spinel FeCr2S4 (No. 227)
functional: r2SCAN0
volume: 18.2 Å³ per atom
experiment: volume 17.83 Å³/atom (diffraction)

hexagonal close-packed Lu
functional: MS2
volume: 28.0 Å³ per atom
experiment: volume 29.69 Å³/atom (diffraction)

Au2HfAl (Fm-3m)
functional: vdW-DF-cx
volume: 17.5 Å³ per atom

Ni2MnGa (Fm-3m)
functional: AM05
volume: 11.6 Å³ per atom

Co3Al2Si3O12 (Ia-3d)
functional: vdW-DF3-opt2
volume: 9.4 Å³ per atom
experiment: volume 9.40 Å³/atom (diffraction)

pyrite-type ZnS2
functional: SCAN
volume: 17.4 Å³ per atom

hexagonal SrIn2As2 (No. 194)
functional: r2SCAN+D3
volume: 28.0 Å³ per atom

chalcopyrite LiGaTe2 (I-42d)
functional: vdW-DF3-opt2
volume: 29.8 Å³ per atom

orthorhombic K2SO4 (No. 62)
functional: RPBE
volume: 18.0 Å³ per atom
experiment: volume 15.52 Å³/atom (296 K, diffraction)

cubic Ru2VSi (No. 225)
functional: r2SCAN+rVV10
volume: 12.7 Å³ per atom

orthorhombic Ir2S3 (No. 60)
functional: r²SCAN
volume: 15.8 Å³ per atom

rhombohedral Cs4PbBr6
functional: rev-vdW-DF2
volume: 42.1 Å³ per atom
experiment: volume 42.74 Å³/atom (293 K, diffraction)

C14 YOs2 (P63/mmc)
functional: HSEsol
volume: 17.4 Å³ per atom

orthorhombic Cd4P2I3 (No. 61)
functional: OFR2
volume: 28.6 Å³ per atom
experiment: volume 28.83 Å³/atom (diffraction)

Ni3TeO6 (R3)
functional: r²SCAN
volume: 10.3 Å³ per atom
experiment: volume 10.34 Å³/atom (diffraction)

cubic Ag3PO4 (No. 218)
functional: BEEF-vdW
volume: 14.6 Å³ per atom
experiment: volume 13.68 Å³/atom (diffraction)

rock-salt RbH (Fm-3m)
functional: LAK
volume: 26.4 Å³ per atom
experiment: volume 27.35 Å³/atom (298 K, diffraction)

rock-salt TiN (Fm-3m)
functional: PBE+D3
volume: 9.3 Å³ per atom
experiment: volume 9.51 Å³/atom (diffraction)

NaInO2 (R-3m)
functional: optB86b-vdW
volume: 12.5 Å³ per atom

monoclinic Pb2O3 (No. 14)
functional: r2SCANh
volume: 15.5 Å³ per atom
experiment: volume 15.28 Å³/atom (diffraction)

MoSi2-type Hf2Cu (I4/mmm)
functional: PBE+D3
volume: 18.2 Å³ per atom
experiment: volume 18.64 Å³/atom (diffraction)

monoclinic TeCl4 (No. 15)
functional: r2SCAN+rVV10
volume: 29.2 Å³ per atom
experiment: volume 30.23 Å³/atom (diffraction)

monoclinic Tl3CuNb2Se12 (No. 14)
functional: PBE
remark: it relaxed far from the starting structure
volume: 29.2 Å³ per atom
experiment: volume 26.09 Å³/atom (175 K, diffraction)

cubic KB6 (No. 221)
functional: rVV10
volume: 10.7 Å³ per atom